compound	symmetry	method	result	measured
Ca1 N2 Ta1	Pmmn, orthorhombic	r2SCAN	ΔHf -1.35 eV atom⁻¹	Ca1 N2 Ta1 (R-3m): formation enthalpy -643.7 kJ/mol (powder, high-temperature oxide melt drop solution calorimetry)
Ga2 Se2 Te1	Cc, monoclinic	HSE06	calculated direct band gap 2.07 eV	-
Co1 Ga1 Rh2	P4/mmm, tetragonal	r2SCAN	site magnetic moment (max.) 2.30 Bohr magnetons; saturation magnetic polarisation Js 0.69 T; absolute DOS spin polarization at EF 72 %; E(lowest non-FM order) − E(FM) 88 meV per magnetic atom	-
P3 Re1	Pnma, orthorhombic	r2SCAN	theoretical density 7.47 g/cm^3; E_hull (compound itself excluded from the hull) 13 meV atom⁻¹; cohesive energy Ec 4.84 eV atom⁻¹	P3 Re1 (phase not stated): density 7.3 g/cm³ (pycnometer)